Computed values

## zinc blende cadmium sulfide(110) slab (F-43m), slab thickness = 14.4 Å
HSE06@PBE results
calculated Eg (direct): 2.350 eV
experiment: bulk CdS (sphalerite, F-43m): band gap = 2.42 eV (298 K)

## YSc2In2N5(110) slab (C2/m), slab thickness = 9.4 Å
DFT (r2SCAN) results
calculated Eg (direct): 0.927 eV

## Sn4GeSeTe4 (R3m)
hybrid DFT (HSE06) results
calculated Eg (direct): 0.604 eV

## zinc blende Si0.5Ge0.5(110) slab, H-passivated thin film, t = 7.8 Å
DFT (r2SCAN) results
calculated Eg (direct): 1.485 eV

## Pb4SnS2Te3 (R-3m), (11-20) surface, 4.4 Å film
HSE03 results
calculated Eg (direct): 1.678 eV

## Ga3PAs2(100) slab (Imm2), slab thickness = 6.0 Å
PBE+D3 results
calculated Eg (direct): 0.901 eV

## InGaSSe (P3m1)
PBE+D3(BJ) results
calculated Eg (direct): 0.564 eV

## ordered AlAs0.5Sb0.5(11-20) slab (R3m), slab thickness = 10.6 Å
hybrid DFT (HSE06) results
calculated Eg (direct): 1.678 eV

## InAlPSb(11-20) slab (R3m), slab thickness = 10.5 Å
DFT-PBEsol results
calculated Eg (direct): 0.736 eV

## Mg2AsI(11-20) slab (R3m), slab thickness = 4.4 Å
HSE06@PBE results
calculated Eg (direct): 2.864 eV

## GeSi2N4 (P21/m)
PBE0@PBE results
calculated Eg (direct): 5.982 eV

## vacancy-ordered double perovskite Cs2PtBr6 (Fm-3m), (110) surface, 3.8 Å film
PBE0@PBE results
calculated Eg (direct): 3.741 eV
experiment: bulk Cs2PtBr6 (Fm-3m): optical gap = 1.88 eV (powder)

## thorium oxyselenide(100) slab (P4/nmm), slab thickness = 6.0 Å
hybrid DFT (HSE06) results
calculated Eg (direct): 2.851 eV
experiment: bulk ThOSe (P4/nmm): band gap = 1.65 eV (single crystal, single-crystal optical absorption)

## GeSiO4 (P2/c), (001) surface, 4.7 Å film
HSE06@PBE results
calculated Eg (direct): 5.865 eV

## α-quartz SiO2 (P3221)
r2SCAN+rVV10 results
calculated Eg (direct): 6.654 eV
experiment: SiO2 (P42/mnm): optical gap = 8.75 eV (single crystal, 290 K, optical absorption threshold)

## AgBiO2(010) slab (C2/m), slab thickness = 8.8 Å
hybrid DFT (HSE06) results
calculated Eg (direct): 2.138 eV

## Al3As2Sb (Imm2)
hybrid DFT (HSE06) results
calculated Eg (direct): 1.788 eV

## Ga3P2As(100) slab (Imm2), slab thickness = 3.9 Å
HSE06@PBE results
calculated Eg (direct): 2.617 eV

## sanmartinite (zinc tungstate), (001)-oriented surface, slab thickness = 10.0 Å
DFT (r2SCAN) results
calculated Eg (direct): 3.723 eV

## In2AlSb2As(100) slab (Imm2), slab thickness = 6.6 Å
DFT-PBEsol results
remark: doubtful: the gap is so narrow that the bands may be crossed or inverted
calculated Eg (direct): 0.573 eV

## HfGeO4 (I41/a), (001) surface, 5.3 Å film
DFT-PBE results
calculated Eg (direct): 3.529 eV

## B2NP (R3m), (11-20) surface, 7.3 Å film
HSEsol results
calculated Eg (direct): 1.771 eV

## Mg3Zn2O5 (Immm)
hybrid DFT (HSE06) results
calculated Eg (direct): 4.544 eV

## LiCl (P63mc), (10-10) surface, 6.8 Å film
DFT-PBE results
calculated Eg (direct): 5.832 eV
experiment: bulk LiCl (Fm-3m): band gap = 9.4 eV

## alpha-SnSe (Pnma), sheet, 2 layers
WC results
calculated Eg (direct): 0.928 eV
experiment: bulk SnSe (orthorhombic layered Pmcn, Pnma): smallest direct gap = 1.05 eV (300 K, polarised white-light reflection/transmission)

## Sr2FeH6(111) slab (Fm-3m), slab thickness = 8.6 Å
hybrid DFT (HSE06) results
remark: doubtful
calculated Eg (direct): 2.740 eV

## LaAlH6 (R-3m), (11-20) surface, 6.4 Å film
DFT-PBE results
calculated Eg (direct): 2.749 eV

## YAlN2(11-20) slab (R-3m), slab thickness = 8.0 Å
DFT-PBEsol results
calculated Eg (direct): 0.968 eV

## PbSb2Te4 (R-3m), two-dimensional structure, 1 ML
r2SCAN+rVV10 results
calculated Eg (direct): 1.202 eV

## ordered GeS0.5Se0.5 (Pmc21), two-dimensional structure, 1 ML
HSE06@PBE results
calculated Eg (direct): 1.927 eV
experiment: bulk GeS0.5Se0.5 (alloy, Pnma): smallest direct gap = 1.38 eV (polarised absorption and photoreflectance)

## ordered In0.5Al0.5P (Pmn21)
DFT-PBEsol results
calculated Eg (direct): 1.456 eV
experiment: In0.5Al0.5P (alloy, F-43m): smallest direct gap = 2.69 eV (film, 5 K)

## indium nitride, (10-10)-oriented film, ~12 Å thick
HSE06@PBE results
calculated Eg (direct): 0.701 eV